compound  space group  system  theory  mean atomic volume [Å³ per atom]  measured
Ba2TiPbO6  Amm2, orthorhombic  (001) biaxial strain, ε = +1.5%  PBE  15.4  -
Fe4N (tetrairon nitride)  P-43m, cubic  -  MACE-MPA-0 (machine-learned potential)  10.9  volume 10.89 Å³/atom (diffraction)
NaH  Fm-3m  -  rSCAN  13.8  volume 14.53 Å³/atom (diffraction)
Fe6Co6PtNi  P4mm, tetragonal  -1.5% strain applied along the [100] axis  PBE  11.8  -
ordered Mg0.25Zn0.75O  P3m1, trigonal  -  PBEsol  11.8  -
ordered In0.5Ga0.5As0.5Sb0.5  Pm, monoclinic  -  PET-OMat-S (machine-learned potential)  29.9  -
Cu (copper)  -  under 6 GPa  PBEsol  11.0  Cu (Fm-3m) at ambient pressure: volume 11.58 Å³/atom (diffraction)
VTaNb2N4  P3m1  -  PBEsol  10.1  -
TiMoN2  P63/mmc, hexagonal  -  LDA  9.4  -
Co3Pd  Imm2, orthorhombic  (010) biaxial strain, ε = -2.4%  PBEsol  11.2  -
PbGe7  Pmm2, orthorhombic  -  GFN1-xTB (tight binding)  26.1  -
Ca2CdZn2O5  R3m, rhombohedral  -  PBE  15.5  -
LaTaP2Cl2  R-3m, rhombohedral  -  PBEsol  22.1  -
FeNiGe2  Pmc21, orthorhombic  -  PET-OMat-S (machine-learned potential)  13.4  -
CoCu  R-3m, rhombohedral  under 12 GPa  PET-OMat-S (machine-learned potential)  10.6  -
ordered W0.25Mo0.75N  P-3m1, trigonal  (0001) biaxial strain, ε = +1%  PET-OMAD-S (machine-learned potential)  10.0  -
Fe3Ni2  C2/m, monoclinic  -  SevenNet-0 (machine-learned potential)  11.3  -
Ta2O5 (tantala)  Cmmm, orthorhombic  +2.4% strain applied along the [010] axis  PW91  14.2  unstrained Ta2O5 (Pmmm): volume 12.73 Å³/atom (diffraction)
Magnéli phase V5O9  P-1, triclinic  (001) biaxial strain, ε = +1.6%  PBEsol  10.0  unstrained V5O9 (P-1): volume 9.99 Å³/atom (diffraction)
Sn2SiGeO8  P1  +0.8% biaxial strain in the (010) plane  PET-MAD-S 1.6 (machine-learned potential)  18.1  -
Co2Al5  C2/m, monoclinic  (100) biaxial strain, ε = +0.8%  PET-OMAD-S (machine-learned potential)  13.5  unstrained Co2Al5 (P63/mmc): volume 13.67 Å³/atom (diffraction)
ZrO2  P42/nmc  -  BLYP  12.1  volume 11.16 Å³/atom (diffraction)
alpha-Ti3Au  Pm-3m, cubic  -  PBEsol  16.2  volume 17.83 Å³/atom (diffraction)
TiCoNi2Ge4  Pm, monoclinic  -  PBEsol  13.8  -